{"formula": "monoclinic CGeSiSn", "sg": "Cm", "case": "P = 10 GPa", "xc": "r²SCAN", "lattice constant a [Å]": 12.74, "lattice parameter b [Å]": 3.042, "lattice constant c [Å]": 6.904, "volumetric mass density [g/cm³]": 5.876, "mean NN distance [Å]": 2.049, "d_min(Ge–first shell) [Å]": 2.337}
{"formula": "hexagonal Ag3Br2I", "sg": "P-6m2", "xc": "GGA-PBEsol", "calculated bandgap [eV]": 0.22}
{"formula": "trigonal ordered Cd0.5Hg0.5S", "sg": "P3m1", "xc": "PET-OMAD-S (machine-learned potential)", "average volume per atom [Å³/atom]": 25.0}
{"formula": "cubic AlN (aluminum nitride)", "sg": "F-43m", "xc": "r²SCAN", "B_0 [GPa]": 213, "lab value": "AlN (P63mc): bulk modulus 200 GPa"}
{"formula": "cubic intermetallic Ni2AuSn", "sg": "Fm-3m", "xc": "MACE-MPA-0 (machine-learned potential)", "average volume per atom [Å³/atom]": 14.8}
{"formula": "orthorhombic B2InP3", "sg": "Fmm2", "xc": "LDA", "formation energy [eV/atom]": 0.24}
{"formula": "YScAl2O6", "sg": "Imm2", "xc": "SevenNet-l3i5 (machine-learned potential)", "remark": "without LO-TO splitting", "ω_max(Γ) [cm⁻¹]": 725}
{"formula": "monoclinic S2Se2SnZr", "sg": "C2", "case": "uniaxially strained by -3% along [010]", "xc": "GGA-PBE", "average volume per atom [Å³/atom]": 33.3}
{"formula": "Cs2Pb2Cl5Br", "sg": "Cmmm", "xc": "PET-OMat-S (machine-learned potential)", "remark": "without LO-TO splitting", "ω_max(Γ) [cm⁻¹]": 227}
{"formula": "B1 AsLa", "xc": "HSE06+D3(BJ)+SOC", "calculated bandgap [eV]": 0.00}
{"formula": "hexagonal AuCuV2Te4 (gold copper vanadium telluride)", "sg": "P-6m2", "xc": "AM05", "remark": "doubtful: it includes the strain energy of another functional's geometry", "formation energy [eV/atom]": 0.02}
{"formula": "trigonal intermetallic Co9Cu5", "sg": "P3m1", "xc": "r²SCAN", "density of states within about 0.4 eV of the Fermi energy [states/eV per atom]": 0.668, "spin polarisation in the vicinity of the Fermi level [%]": -59.06, "largest on-site spin moment [μ_B]": 1.949}
{"formula": "3R-MoSe2", "sg": "R3m", "case": "-1.5% biaxial strain in the (0001) plane", "xc": "PBE+D3(BJ)", "electron effective mass m* [m0]": 0.49, "lab value": "MoSe2 (1H monolayer, P63/mmc): electron mass 0.8 m_e (monolayer, temperature dependence of Shubnikov-de Haas oscillation amplitude)"}
{"formula": "La2YAlO6", "sg": "P4/mmm", "xc": "GGA-PBEsol", "volumetric mass density [g/cm³]": 6.157, "mean NN distance [Å]": 2.108, "lattice constant a [Å]": 4.093, "lattice constant c [Å]": 7.883, "average Y-site bond length (6 nearest neighbors) [Å]": 2.086}
{"formula": "B2 RuTi", "xc": "GGA-PBEsol", "density of states within about 0.2 eV of the Fermi energy [states/eV per atom]": 0.269, "average v_F [10⁵ m/s]": 6.599, "shear modulus (VRH average) [GPa]": 117.0, "polycrystalline Young's modulus (Hill) [GPa]": 301.0, "elastic modulus C11 [GPa]": 448.7, "elastic modulus C12 [GPa]": 128.1}
{"formula": "rhombohedral Bi2SbScTe6", "sg": "R3m", "case": "under biaxial strain of +2.4% in the (0001) plane", "xc": "r2SCAN+rVV10", "calculated direct band gap [eV]": 0.458}